Computed values

MgHg2WN4 [I-42m] by DFT-PBEsol => calculated smallest direct gap 1.077 eV
zinc-blende ZnS [F-43m] by LDA+U => calculated smallest direct gap 2.909 eV [observed: band gap = 3.84 eV (β, zincblende)]
Li2TiO3 [Cmmm], using the Li2ZrO3 cell parameters by SCAN0 => calculated smallest direct gap 4.790 eV
chalcopyrite CuBSe2 by RS-DDH => calculated smallest direct gap 2.281 eV
CaZn3S2Se2 [R3m] by DFT-HSE06 => calculated smallest direct gap 2.243 eV, hole mass (harmonic mean over directions) 0.662 m_e, elastic constant C11 84.44 GPa, elastic constant C12 39.98 GPa, elastic constant C13 34.47 GPa, elastic constant C33 117.6 GPa
MgZnHg2S4 [Cm] by DFT (LDA) => calculated smallest direct gap 0.624 eV
SnGe [C2/m], P = 2 GPa by LAK => calculated smallest direct gap 0.208 eV
Mg3ZnO4 [P-6m2], uniaxially strained by +1% along [11-20] by WC => calculated smallest direct gap 2.632 eV
Mg2Cd5S7 [R3m] by HISS => calculated smallest direct gap 2.955 eV
NaBiTe2 [R3m] by MS2 => calculated smallest direct gap 1.484 eV
MgZn2O3 [I4/mmm], P = 6 GPa by DFT-PBEsol => calculated smallest direct gap 2.910 eV [observed: MgZn2O3 (alloy, P63mc): band gap = 3.99 eV (film, optical transmission)]
La3Si2N3O4 [I-4m2] by HISS+SOC => calculated smallest direct gap 3.502 eV
AgSbO2 [C2/c] by PBEsol+D3(BJ) => calculated smallest direct gap 1.316 eV
GeSi3 [P3m1] by DFT-HSE06 => calculated smallest direct gap 1.456 eV
KNaTiF6 [P312] by DFT-HSE06 => calculated smallest direct gap 7.414 eV
B3N2P [I-4m2], P = 3 GPa by DSH => calculated smallest direct gap 2.708 eV
MgPbF6 [R-3] by QSGW => calculated smallest direct gap 6.883 eV
LaBi2O4Br [P4/mmm], +1.6% uniaxial strain along [100] by DD-r²SCANH => calculated smallest direct gap 3.327 eV
Ca2AuN [R3m], using the Sr2AuN cell parameters by GW (G₀W₀@r²SCAN) => calculated smallest direct gap 1.111 eV
MgCd2HgTe4 [Pm], P = 2 GPa by GLLB-SC => calculated smallest direct gap 1.278 eV
Ca4NBiTe [Cmcm] by DFT-HSE06 => calculated smallest direct gap 1.730 eV
CsKSb2SSe3 [P1] by TASK => calculated smallest direct gap 2.670 eV
HfThF8 [I-4m2] by CAM-B3LYP+SOC => calculated smallest direct gap 12.64 eV, shear modulus (Hill average) 24.81 GPa, Young's modulus (Hill average) 65.76 GPa, elastic constant C11 199.0 GPa, elastic constant C12 64.93 GPa, elastic constant C13 42.74 GPa
scheelite-type BaMoO4 [I4_1/a], -0.75% biaxial strain parallel to (001) by DFT-HSE06 => calculated smallest direct gap 5.607 eV [observed: unstrained BaMoO4 (scheelite, I41/a): optical gap = 4.5 eV (powder, ball-milled 5 h at 500 rpm, crystallite size 24 nm, UV-Vis absorption)]
2H-SnS2 by HSE06+D3(BJ) => calculated smallest direct gap 2.787 eV [observed: smallest direct gap = 2.88 eV (optical measurement)]
Li4AgCl5 [R3m] by GW (G₀W₀@PBEsol) => calculated smallest direct gap 4.915 eV
In4GaP5 [I-4], uniaxial strain ∥ [100]: -4.5%, transverse dimensions constant by DFT-r2SCAN => calculated smallest direct gap 1.309 eV [observed: unstrained Ga0.2In0.8P (alloy, F-43m): band gap = 1.54 eV (single crystal, 300 K, direct, absorption)]
TaPtAl [F-43m] by HSE12 => calculated smallest direct gap 1.430 eV, hole mass (harmonic mean over directions) 0.278 m_e
CdSe [Pmmn] by HLE17 => calculated smallest direct gap 1.514 eV [observed: CdSe (hexagonal, P63mc): band gap = 1.75 eV]
half-Heusler TiIrAs, +1% biaxial strain parallel to (001), zero out-of-plane strain by DFT-HSE06 => calculated smallest direct gap 1.372 eV
K2ScSbTe3S [Pm] by r²SCAN+D3(BJ)-ATM => calculated smallest direct gap 1.704 eV
Mg2Cd2Zn2Te5S [C2] by DD-r²SCANH => calculated smallest direct gap 2.465 eV